First-principles data

According to r2SCAN+U+rVV10, potassium molybdenum chloride (K$_3$Mo$_2$Cl$_{12}$) (P2) has a computed band gap of 0.5 eV.
At the r²SCAN level, intermetallic CsPd$_3$Bi$_5$ (P6/mmm) shows a computed band gap of 0.0 eV.
According to r2SCAN+rVV10, SnCs$_2$I$_2$Cl$_2$ (Fmm2) has a computed band gap of 1.7 eV. Experiment gives SnCs2I2Cl2 (I4/mmm) an optical gap of 2.62 eV (powder, diffuse reflectance).
According to HSEsol, mercury cadmium telluride (HgCd$_3$Te$_4$) (P$\bar{4}$3m) has a computed band gap of 1.1 eV. Experimentally, Cd0.75Hg0.25Te (alloy, F-43m) has an optical gap of 1.03 eV (film, electrodeposited, annealed at 300 C, optical absorption).
At the GGA-PBE level, FeTiS2 (P-3m1) (no spin) shows a computed band gap of 0.0 eV.
At the HSE level, Ra2SrMoO6 (R-3) shows a computed band gap of 3.5 eV.
At the HSE level, KNaFeO$_5$P (P2$_1$/m) shows a computed band gap of 4.5 eV.
According to r²SCAN, scandium cobalt copper carbide (Sc$_3$Co$_2$CuC$_3$) (Cccm) has a computed band gap of 0.0 eV.
At the r²SCAN level, Eu4Ti3O10 (I4/mmm) shows a computed band gap of 0.0 eV.
According to HSE06+D3, barium lutetium gold oxide (Ba$_3$Lu$_2$Au$_2$O$_5$) (I4/mmm) has a computed band gap of 2.2 eV.
At the r2SCAN+rVV10 level, TiSI (Pmmn) shows a computed band gap of 0.0 eV.
According to r²SCAN, potassium lithium bromide (KLi$_3$Br$_4$) (P6$_3$mc) has a computed band gap of 5.0 eV.
According to HSE06 with spin-orbit coupling, Ti$_2$Y$_2$O$_5$S$_2$ (I4/mmm) has a computed band gap of 1.9 eV. When it is measured, the band gap is 1.9 eV (Ruddlesden-Popper type layered perovskite, tetragonal, powder, UV-vis diffuse reflectance spectroscopy).
According to HSE, CuTe2 (Pa-3) has a computed band gap of 0.0 eV. In the lab, it shows a band gap of 0 eV (a metal, no gap).
At the HSE06+D3 level, LiSbBr$_4$ (P2/m) shows a computed band gap of 2.4 eV.
At the HSE level, yttrium bismuth selenide (YBiSe$_3$) (R3m) shows a computed band gap of 1.6 eV.
According to r²SCAN, manganese iron silicide (Mn$_3$FeSi$_6$) (P2) has a computed band gap of 0.0 eV.
According to HSE, SrSnF4 (P4/nmm) has a computed band gap of 4.3 eV.
According to r2SCAN+rVV10, CrSI (Pmmn) has a computed band gap of 0.7 eV.
According to r2SCANh, radium zirconium titanium oxide (Ra$_2$ZrTiO$_6$) (Pmm2) has a computed band gap of 3.7 eV.
At the HSE level, cesium lead sulfide (Cs$_2$Pb$_2$S$_3$) (Cm) shows a computed band gap of 2.7 eV.
At the rev-vdW-DF2 level, La$_2$CI$_2$ (R$\bar{3}$m) shows a computed band gap of 0.3 eV.
At the HSE level, intermetallic Na$_2$AgBi (Cmcm) shows a computed band gap of 0.8 eV.
At the DD-r2SCANH with spin-orbit coupling level, barium strontium titanium oxide (BaSrTiO$_4$) (C2/m) shows a computed band gap of 6.5 eV.